First-principles data

Task: estimate the MACE-MPA-0+D3(BJ) (machine-learned potential) result for InSiTe3 (space group P-31m) ((0001) biaxial strain, ε = +0.8%) (remark: without LO-TO splitting).
Answer: highest-frequency Γ mode without LO–TO splitting 490 1/cm

Q: What does GFN1-xTB (tight binding) give for In6AlP7 (space group R3m)?
A: The volume is 25.8 A^3/atom.

Task: estimate the PBEsol+D3(BJ) result for Zn2HgTe3 (space group I212121).
Answer: average DOS within approximately ±0.4 eV of the Fermi level 0.063 states/eV per atom

Q: What does r2SCAN+D3(BJ) give for BiIn2SbTe6 (space group Cm) ([100]–[010] shear strain: +4.5%)?
A: The ⟨dNN⟩ is 2.948 Å, the minimum distance from In to its nearest neighbors is 2.910 Å and the longest In–X distance (X = first-shell neighbor) is 3.146 Å.

Q: What does PET-MAD-S 1.6 (machine-learned potential) give for LuNbS4 (space group P2/c)?
A: The VRH shear modulus G is 32.76 GPa, the E_Hill is 86.63 GPa, the Poisson's ratio (Voigt–Reuss–Hill average) is 0.322, the longitudinal sound velocity vl (polycrystalline) is 4.905 km/s, the polycrystalline transverse sound velocity is 2.513 km/s and the Debye temperature ΘD from the average sound velocity is 303.1 K.

Q: What does PBEsol give for Hf2Zr2CN3 (space group Pmmm)?
A: The average DOS within approximately ±0.2 eV of the Fermi level is 0.299 states/eV per atom, the VRH shear modulus G is 175.6 GPa, the E_Hill is 432.3 GPa, the Poisson's ratio (Voigt–Reuss–Hill average) is 0.231, the longitudinal sound velocity vl (polycrystalline) is 6.944 km/s and the polycrystalline transverse sound velocity is 4.106 km/s.

Task: estimate the PBEsol result for Nb4W (space group I4/m) ((001) biaxial strain, ε = +1.5%).
Answer: volume 17.3 A^3/atom

Q: What does r²SCAN give for YScGa2N4 (space group C2/m) (fixed YScIn2N4 cell)?
A: The ⟨dNN⟩ is 2.158 Å and the Ga-site bond length averaged over the 6 nearest neighbours is 2.316 Å.

Q: What does r²SCAN give for WTi2Ru5 (space group Fmm2)?
A: The volume is 14.4 A^3/atom.

Q: What does PET-OMAD-S (machine-learned potential) give for SrSnC (space group P4/nmm)?
A: The bulk elastic modulus is 48 GPa.

Experiment gives unstrained MgTe (β, wurtzite, P63mc) a band gap of 3.49 eV (direct).
Q: What does B1WC give for wurtzite magnesium telluride (space group P63mc) ((0001) biaxial strain, ε = +1.5%)?
A: The theoretical minimum direct energy gap is 3.183 eV, the elastic strain energy is 2.994 meV/atom and the mean in-plane stress σ∥ (positive = tensile) is 0.890 GPa.

Q: What does LDA give for Zr2GaSi2 (space group C2/c) (remark: doubtful: it includes the strain energy of another functional's geometry)?
A: The ΔEf is -0.76 eV atom⁻¹.

As measured, unstrained Ni3Fe (Cu3Au type (L1_2), Pm-3m) has an ordered moment of 2.97 μB (for Fe, 298 K, neutron diffraction and magnetization).
Task: estimate the HSE06 result for L12 Ni3Fe ((001) biaxial strain, ε = +1.2%).
Answer: average DOS within approximately ±0.2 eV of the Fermi level 0.165 states/eV per atom, DOS spin polarization near EF 33.21 %, highest spin magnetic moment among all atomic sites 3.576 μB, elastic strain energy 2.334 meV/atom and mean in-plane stress σ∥ (positive = tensile) 2.754 GPa

Task: estimate the GFN1-xTB (tight binding) result for Ge6SiC (space group P3m1).
Answer: volume 21.2 A^3/atom

Q: What does HSE06 give for Mg3Zn2Se5 (space group I-4m2) (+2% axial strain in the [110] direction)?
A: The theoretical minimum direct energy gap is 2.939 eV.

Task: estimate the HSE06 result for HfRhPtAl (space group I-4m2).
Answer: ΔEf -1.22 eV atom⁻¹

Task: estimate the LDA result for La2Ag2ZnHgGa4 (space group C222).
Answer: ΔEf -0.52 eV atom⁻¹

Task: estimate the r²SCAN result for ScZr2Si (space group I-4m2) (fixed ScZr2Al cell).
Answer: ρλ figure of merit for basal-plane transport 11.11 10⁻¹⁶ Ω m² and ρλ product along [001] 20.46 10⁻¹⁶ Ω m²

Task: estimate the AM05 result for In2Ga2N3Sb (space group R3m) (external pressure of 4 GPa).
Answer: theoretical energy gap 0.00 eV

Task: estimate the r²SCAN result for CaYB4 (space group P6/mmm).
Answer: volume 12.2 A^3/atom

Task: estimate the PBEsol result for ZnAg2TiS4 (space group I-4) (remark: without LO-TO splitting).
Answer: highest-frequency Γ mode without LO–TO splitting 403 1/cm

Task: estimate the BEEF-vdW result for RuPdZnGa (space group Pmmm).
Answer: lowest zone-center optical phonon frequency (negative if imaginary) 95.21 1/cm

Experiment gives Cd0.2Zn0.8Se (alloy, zincblende, F-43m) a band gap of 2.37 eV (film, 300 K, spectroscopic ellipsometry).
Q: What does optB88-vdW give for CdZn4Se5 (space group I-4m2)?
A: The theoretical minimum direct energy gap is 0.899 eV.

Q: What does PBEsol give for Ba2LuPO6 (space group Fm-3m)?
A: The ΔEf is -2.89 eV atom⁻¹.

Q: What does PBEsol give for CsKBe2Br6 (space group Cm)?
A: The volume is 31.4 A^3/atom.

Q: What does r²SCAN give for RhPdZnAl (space group P4mm) (+3% axial strain in the [110] direction)?
A: The lattice parameter along the a axis is 3.063 Å, the cell length c is 5.876 Å, the theoretical density is 9.090 g/cm³, the ⟨dNN⟩ is 2.568 Å, the minimum distance from Pd to its nearest neighbors is 2.614 Å and the longest Pd–X distance (X = first-shell neighbor) is 3.063 Å.

Task: estimate the PBEsol result for RhSbSe (space group P213).
Answer: lowest zone-center optical phonon frequency (negative if imaginary) 99.19 1/cm, lattice thermal conductivity at room temperature, averaged over x, y and z 18.30 W m-1 K-1 and isotopically pure lattice thermal conductivity κ_pure at room temperature, averaged over x, y and z 19.10 W m-1 K-1

Q: What does LDA (VWN) give for Cs2Hg3Pb2S8 (space group P-1)?
A: The theoretical energy gap is 0.99 eV.

Q: What does CHGNet 0.3.0 (machine-learned potential) give for Mn2CoGe (space group F-43m) (+1.5% axial strain in the [001] direction)?
A: The elastic strain energy is 0.057 meV/atom and the uniaxial stress (+ tensile, − compressive) is 0.141 GPa.

Task: estimate the LDA result for NiCu2Sn4 (space group C2/m) (+2% axial strain in the [001] direction).
Answer: volume 18.2 A^3/atom

Task: estimate the vdW-DF result for ZnIn2GeO6 (space group R-3) (remark: doubtful).
Answer: directionally averaged hole effective mass (harmonic mean) 1.685 m₀

Task: estimate the r²SCAN result for NiCuTe (space group F-43m) (-1% biaxial strain in the (001) plane).
Answer: theoretical energy gap 0.00 eV